When Ti4N5 (I4/m) is calculated with GFN1-xTB (tight binding), the mean atomic volume is 9 Å³ per atom. We ran MACE-MPA-0 (machine-learned potential) on LaLuScCd₃ (I4/mmm) and found that its mean atomic volume is 26 Å³ per atom. When BaCuBi (P-6m2) is calculated with AM05, the mean atomic volume is 30 Å³ per atom. As measured, BaCuBi (P63/mmc) has a volume of 30.43 Å³/atom (diffraction). We ran DFT (LDA) on AlAs (P42/mnm) (-3.6% uniaxial strain along [110]) and found that its mean atomic volume is 23 Å³ per atom. In the lab, unstrained AlAs (F-43m) shows a volume of 22.67 Å³/atom (diffraction). When TlLaTe₂ (R3m) is calculated with WC, the mean atomic volume is 37 Å³ per atom. When CsHS (cesium hydrosulfide) (I4/m) is calculated with DFT (LDA), the mean atomic volume is 23 Å³ per atom. We ran rigid-ion Morse (force field) on ordered Ba₀.₂₅Ca₀.₇₅O (Pm-3m) and found that its mean atomic volume is 16 Å³ per atom. When TiIrCoAl (F-43m) is calculated with WC, the mean atomic volume is 13 Å³ per atom. When Sc₂InN₃ (Immm) (+0.8% biaxial strain in the (010) plane) is calculated with PET-MAD-S 1.6 (machine-learned potential), the mean atomic volume is 12 Å³ per atom. We ran DFT (r2SCAN) on Li₂BeSiTe₄ (I-4) (at 4 GPa) and found that its mean atomic volume is 25 Å³ per atom. When ordered Cd₀.₂₅Zn₀.₇₅Se₀.₇₅Te₀.₂₅ (R3m) is calculated with vdW-DF2, the mean atomic volume is 29 Å³ per atom. We ran MS1 on Cu₂ThSb₂ (P-3m1) (remark: doubtful: the cell isn't fully relaxed) and found that its mean atomic volume is 23 Å³ per atom. We ran r2SCAN+D4 on Ga₄BAs₅ (I-4m2) (+1% uniaxial strain along [100]) and found that its mean atomic volume is 21 Å³ per atom. We ran PET-OMat-S (machine-learned potential) on CuIn₅S₄Se₄ (P-42m) and found that its mean atomic volume is 28 Å³ per atom. When NaGaIn2F6 (R-3m) is calculated with PET-MAD-S 1.6 (machine-learned potential), the mean atomic volume is 15 Å³ per atom. We ran PET-OMAD-S (machine-learned potential) on Al4NAs2P (I-4) and found that its mean atomic volume is 18 Å³ per atom. We ran DFT (LDA) on NbSn₃S₈ (P-3m1) (at 2 GPa) and found that its mean atomic volume is 20 Å³ per atom. When NaAlSnSe4 (I-4) is calculated with AM05, the mean atomic volume is 30 Å³ per atom. When InGa2AlSb4 (P-42m) is calculated with DFT (r2SCAN), the mean atomic volume is 31 Å³ per atom. We ran PET-OMat-S (machine-learned potential) on Ti₄InGeN₂ (P-6m2) and found that its mean atomic volume is 14 Å³ per atom. When LuGeS (P4/nmm) is calculated with HISS, the mean atomic volume is 20 Å³ per atom. We ran PET-OMat-S (machine-learned potential) on HgAs₂O₆ (P-31m) and found that its mean atomic volume is 12 Å³ per atom. When HgAs2O6 (P-31m) is measured, the volume is 11.28 Å³/atom (293 K, diffraction). When Y₂PtGa₃ (Cm) is calculated with PET-OMAD-S (machine-learned potential), the mean atomic volume is 19 Å³ per atom. We ran PET-MAD-S 1.6+D3(BJ) (machine-learned potential) on ordered Cs₀.₅Rb₀.₅H₂N (Pm) (+3% biaxial strain in the (001) plane) and found that its mean atomic volume is 17 Å³ per atom.